Computed values

According to MACE-MPA-0+D3(BJ) (machine-learned potential), ZrRhBi (F-43m) ((001) plane strained biaxially by -2%) has an average volume per atom of 21.2 A^3/atom. At the rev-vdW-DF2 level, Ti2MoNi (P4/mmm) shows an average volume per atom of 14.5 A^3/atom. According to DFT (LDA), IrB (P-6m2) has an average volume per atom of 10.6 A^3/atom. According to r2SCAN+D3(BJ), Li2BiSbO4 (P2/m) has an average volume per atom of 12.8 A^3/atom. According to DFT (LDA), Zr3Cu2AuAl3 (P-62m) has an average volume per atom of 16.6 A^3/atom. At the DFT (PBEsol) level, YSc2InN4 (I-4m2) (-0.8% biaxial strain in the (001) plane) shows an average volume per atom of 12.2 A^3/atom. According to DFT (r2SCAN), Ga3AlP2Bi2 (P3m1) has an average volume per atom of 25.7 A^3/atom. According to r2SCAN+D3(BJ), Ga2S3 (Cmc21) has an average volume per atom of 20.0 A^3/atom. Measurements on Ga2S3 (Cc) find a volume of 21.34 Å³/atom (294 K, diffraction). At the WC level, Ta2Ti2CN (P3m1) shows an average volume per atom of 13.0 A^3/atom. According to GFN1-xTB (tight binding), WSSe (C2/m) has an average volume per atom of 17.0 A^3/atom. At the WC level, YGa4AlN6 (P3m1) shows an average volume per atom of 12.5 A^3/atom. According to SevenNet-0 (machine-learned potential), Nb2W3Ta4 (P-3m1) has an average volume per atom of 17.4 A^3/atom. According to DFT (PBEsol), Ti3Pt (Pm-3n) (at 1.5 GPa) has an average volume per atom of 15.3 A^3/atom. In the lab, Ti3Pt (Pm-3n) at ambient pressure shows a volume of 15.91 Å³/atom (diffraction). At the PET-OMAD-S (machine-learned potential) level, Pt2CdZn (Pmmm) shows an average volume per atom of 15.4 A^3/atom. Experiment gives Pt2CdZn (P4/mmm) a volume of 15.22 Å³/atom (diffraction). According to TM, TiTaGe2As2 (P4mm) has an average volume per atom of 16.4 A^3/atom. According to DFT (PBEsol), CdZn4Te5 (P3m1) ((0001) plane strained biaxially by +2%) has an average volume per atom of 29.9 A^3/atom. According to AM05, PbSi3C3Sn (Pm) has an average volume per atom of 15.7 A^3/atom. At the BLYP+D3(BJ) level, BN (F-43m) (+1% biaxial strain in the (111) plane) shows an average volume per atom of 6.1 A^3/atom. In the lab, unstrained BN (F-43m) shows a volume of 5.91 Å³/atom (diffraction). At the HISS level, hexagonal Gd2O3 ((10-10) plane strained biaxially by -3.6%) shows an average volume per atom of 13.8 A^3/atom. In experiments on unstrained Gd2O3 (Ia-3), the volume is 15.70 Å³/atom (diffraction). According to hybrid DFT (HSE06), Zn2Cd2SSe2Te (Cm) has an average volume per atom of 26.3 A^3/atom. According to DFT (r2SCAN), La2RhGe (Amm2) has an average volume per atom of 25.4 A^3/atom. According to PBEsol+D3(BJ), CdI2-type SiS2 (P-3m1) (uniaxial strain ε = +0.5% along [11-20]) has an average volume per atom of 17.0 A^3/atom. As measured, unstrained SiS2 (I-42d) has a volume of 21.34 Å³/atom (diffraction). According to r2SCAN-L, AuGaO2 (R-3m) (at 10 GPa) has an average volume per atom of 11.6 A^3/atom. At the DFT (PBEsol) level, TiTaMoRu (P4mm) shows an average volume per atom of 15.3 A^3/atom.